Sr2Mn2AsP2H (Cmcm) by HSE06 -> computed least direct gap 2.04 eV
Ba(VO)2(AsO4)2 (Cc) by HSE06 (remark: from a coarse k-mesh) -> mean altermagnetic splitting in HSE06 0.001 eV
Fe5OsAl2 (Immm) by r2SCAN -> density 8.73 g/cm³, energy above competing phases 69 meV/atom, cohesive energy 5.00 eV/atom, states at Fermi level 0.46 per eV per atom
tin carbide (P2_1/m) by r²SCAN+rVV10 -> volume 21.7 Å³/atom
Hf12Zr3CrC16 (Im-3m) by r2SCAN -> shear modulus 179 GPa, Young's modulus 430 GPa
Ba3SrY2Sb2O12 (R3) by HSE06 -> magnetic moment 0.00 μB/atom
BaFeCo8Si4 (I4/mcm) by r2SCAN -> bulk modulus 161 GPa
HfAl4GeSb (Pm) by r2SCAN -> formation energy -0.02 eV/atom
molybdenum oxydibromide (Immm) by r²SCAN+rVV10 -> largest atomic moment 0.93 μB, magnetisation 0.00 T, size of the spin polarisation at Fermi level 0.00 %, lead of parallel spins over the best other order -52 meV per magnetic atom
CuCoCr2Te6 (I4_1/amd) by r²SCAN+rVV10 -> volume 24.3 Å³/atom
gadolinium molybdate(100) slab (Pba2) by r2SCAN (remark: perhaps lowered by a distortion) -> surface energy 0.63 J/m2
MgCo4Ni8Zn3 (Pm-3m) by r2SCAN -> volume 11.5 Å³/atom
tricalcium silicate (P6_3mc) by r2SCAN -> volume 13.6 Å³/atom [experimental value: Ca3SiO5 (Cm): volume = 13.36 Å³/atom (diffraction)]
Ba2GaSe3 (C2/c) by r2SCAN -> density 4.93 g/cm³, energy above competing phases 43 meV/atom, cohesive energy 4.20 eV/atom
Te2Se4 (C2/m) by HSE06 -> computed band gap 1.01 eV
LaIrSi (P2_13) by r2SCAN -> energy above competing phases -68 meV/atom, states at Fermi level 0.30 per eV per atom
Sr5ZnP4 (Cmcm), no spin by r2SCAN -> volume 29.5 Å³/atom
MgGa2GeO6 (C2/c) by r2SCAN -> magnetic moment 0.00 μB/atom
TaSb7Se13 (R3m) by r²SCAN+rVV10 -> volume 32.2 Å³/atom
V2GaSn (F-43m) by r2SCAN -> largest atomic moment 2.20 μB, magnetisation 0.18 T, size of the spin polarisation at Fermi level 7 %, lead of parallel spins over the best other order -122 meV per magnetic atom
Li2GaGe (P-3m1) by PBEsol -> formation energy -0.31 eV/atom
HoOCl (Pmmn) by r²SCAN+rVV10 -> shear modulus 20 GPa, Young's modulus 51 GPa
MnCo3H (I4mm) by r2SCAN -> volume 9.6 Å³/atom
TiS3 (P21/m) by r²SCAN+rVV10 -> volume 18.6 Å³/atom [experimental value: volume = 18.12 Å³/atom (293 K, diffraction)]